{"compound": "stannite Cu₂ZnGeTe₄", "system": "+2.4% biaxial strain in the (001) plane", "method": "PBE+D3(BJ)", "ΔE vs. the undeformed cell [meV per atom]": 5.436, "average of the two in-plane principal stresses (tension taken as positive) [GPa]": 1.289}
{"compound": "rhombohedral MgCdSiGeO₆", "space_group": "R3, #146", "system": "+2.25% biaxial strain in the (0001) plane", "method": "DFT-PBE", "average volume per atom [Å³ per atom]": 10.7}
{"compound": "α-Mg₃Sb₂", "measured": "longitudinal speed of sound 3.79 km/s, transverse speed of sound 1.98 km/s, Debye temperature 241 K (single crystal, calorimetric, T^3 term of low-temperature heat capacity)", "method": "SevenNet-l3i5+D3(BJ) (machine-learned potential)", "elastic constant C44 [GPa]": 16.68, "polycrystalline Poisson's ratio ν (Hill average)": 0.361, "longitudinal sound velocity vl (polycrystalline) [km s⁻¹]": 4.019, "vt (polycrystal) [km s⁻¹]": 1.875, "Debye temperature from elastic wave velocities [K]": 213.6}
{"compound": "orthorhombic FeCo₃ intermetallic", "space_group": "Pmm2, #25", "method": "DFT-r2SCAN", "magnetic moment [μB/atom]": 2.00}